Calculated properties

SrAl2Te2S2 in R-3m was studied in r2SCAN meta-GGA, where its volume equals 31 Å^3/atom. Within r2SCAN+U, Ni2Al2O2(AsO3)(AsO4) in P2_1/m is found to have a volume of 11 Å^3/atom. Within r2SCANh, Li3AsSe4 in I-42m is found to have a volume of 24 Å^3/atom. Within r2SCAN meta-GGA, gahnite (ZnAl2O4) is found to have a volume of 9 Å^3/atom. Experimentally, ZnAl2O4 (Fd-3m) has a volume of 9.44 Å³/atom (diffraction). Within r2SCAN+rVV10, Ba2ZrO4 in Pnma is found to have a volume of 19 Å^3/atom. Measurements on Ba2ZrO4 (I4/mmm) find a volume of 17.16 Å³/atom (diffraction). Sr8Ti7O20(O2)2 in P21/c was studied in r2SCAN+U, where its volume equals 12 Å^3/atom. Cd4Ta3SbO14 in R-3m was studied in r2SCAN meta-GGA, where its volume equals 13 Å^3/atom. Within r2SCAN meta-GGA, CaSi(BO3)2 in R-3 is found to have a volume of 9 Å^3/atom.